Task: estimate the r2SCAN meta-GGA result for B1 strontium oxide.
Answer: length of lattice vector a 5.157 Å
In the lab, SrO (Fm-3m) shows a = 5.15 Å (rock salt).

Q: What does HSE06 hybrid DFT give for GaAs (gallium arsenide)?
A: The optical permittivity ε_opt is 10.9.
Measurements on it find an electronic permittivity of 10.89 (cubic).

Task: estimate the rev-vdW-DF2 result for ZrB12 (zirconium dodecaboride) in Fm-3m.
Answer: bulk modulus B_0 235 GPa
When it is measured, the bulk modulus is 234 GPa (from elastic constants measured at low temperature).

Task: estimate the HSEsol result for rock-salt rubidium iodide in Fm-3m.
Answer: ε(0) 5
Measurements on RbI (Fm-3m) find a static permittivity of 4.55 (4.2 K).

Task: estimate the LC-ωPBE result for alpha-tin selenide in Pnma (after r2SCAN+rVV10 structural relaxation).
Answer: calculated smallest valence-to-conduction band separation at the same k-point 5.10 eV
Experiment gives it a smallest direct gap of 1.2 eV (orthorhombic, 300 K).

Q: What does DFT (PBE) give for vacancy-ordered double perovskite cesium tellurium iodide?
A: The enthalpy of formation is -0.8 eV atom⁻¹.

Task: estimate the PBE0 result for demicheleite-(Cl) (bismuth sulfochloride) (after r2SCAN+rVV10 structural relaxation) (remark: it relaxed far from the starting structure).
Answer: calculated smallest valence-to-conduction band separation at the same k-point 3.33 eV
Experimentally, it has a band gap of 1.89 eV (SbSI type).

Q: What does DFT-LDA give for fluorite europium(II) fluoride?
A: The elastic stiffness coefficient c33 is 136 GPa, the elastic stiffness coefficient c44 is 33.8 GPa and the elastic stiffness coefficient c66 is 33.8 GPa.
Measurements on EuF2 (Fm-3m) find a C44 of 29.91 GPa (single crystal).

Task: estimate the PBE0 result for chalcopyrite cadmium silicon arsenide.
Answer: length of lattice vector a 5.913 Å and cell length c 10.948 Å
Experimentally, it has a = 5.884, c = 10.882 Å (chalcopyrite, 298 K).

Task: estimate the rVV10 result for pyrochlore yttrium dititanate.
Answer: isotropic shear modulus 101 GPa, isotropic modulus of elasticity E 256 GPa, isotropic Poisson's ratio 0.272, elastic stiffness coefficient c11 332 GPa, elastic stiffness coefficient c12 114 GPa and elastic stiffness coefficient c13 114 GPa
Experiment gives Y2Ti2O7 (Fd-3m) a C11 of 329.5 GPa (single crystal, resonant ultrasound spectroscopy).

Task: estimate the vdW-DF3-opt2 result for chalcopyrite CuGaSe2 in I-42d.
Answer: bulk modulus B_0 65 GPa
Experiment gives it a bulk modulus of 71 GPa (chalcopyrite).

Task: estimate the HSE06+D3 result for H4B2O4 in P21/c.
Answer: calculated smallest valence-to-conduction band separation at the same k-point 6.27 eV

Q: What does r2SCAN meta-GGA give for cadmoindite (cadmium indium sulfide)?
A: The cell volume per atom is 23 Å^3/atom.
As measured, it has a volume of 22.48 Å³/atom (diffraction).

Task: estimate the vdW-DF2 result for rock-salt rubidium fluoride in Fm-3m.
Answer: cell volume per atom 24 Å^3/atom
Experimentally, RbF (Fm-3m) has a volume of 22.43 Å³/atom (diffraction).

Q: What does DFT (PBE) give for layered perovskite distrontium ruthenate?
A: The enthalpy of formation is -2.1 eV atom⁻¹.

Task: estimate the HSE06+D3 result for cubic perovskite barium titanate.
Answer: elastic stiffness coefficient c33 350 GPa, elastic stiffness coefficient c44 144 GPa and elastic stiffness coefficient c66 144 GPa
Measurements on it find a C44 of 119 GPa (cubic).